Compound  Space group  Case  Theory  Remark  Result  expt.
O₆Pb₂RuZr  I4/m, No. 87  -  MACE-MPA-0 (machine-learned potential)  -  lowest optical phonon at the zone centre (negative if imaginary) -53.18 cm⁻¹  -
GeLaO₈SiTa  I4̄m2, No. 119  -0.75% biaxial strain in the (100) plane  PET-OMAD-S (machine-learned potential)  -  volume 12.2 Å³/atom  -
Sb₂Se₂Te  R3̄m, No. 166  -  HSE  -  calculated band gap 0.40 eV  -
CoAgCu2  P4/mmm  at 2.5 GPa  r²SCAN+rVV10  -  net magnetic moment 0.46 μB/atom  -
hexagonal La₂O₃  -  -  rSCAN  doubtful  hole mass (harmonic mean over directions) 2.021 m_e  -
C₂TaTi  P6̄m2, No. 187  at 3 GPa  GGA-PBEsol  -  density of states at the Fermi level 0.446 states/eV per atom; mean Fermi velocity 5.213 10⁵ m/s  -
SrCa4S5  R-3m  -  PET-OMAD-S (machine-learned potential)  -  shear modulus (Hill average) 38.14 GPa; Young's modulus (Hill average) 94.07 GPa; elastic constant C11 106.7 GPa; elastic constant C12 31.22 GPa; elastic constant C13 38.39 GPa; elastic constant C33 99.66 GPa  -
CdSe  Fm3̄m, No. 225  started as Pmmn  PBE+D3(BJ)  -  volume 22.7 Å³/atom  CdSe (P63mc): volume = 28.05 Å³/atom (diffraction)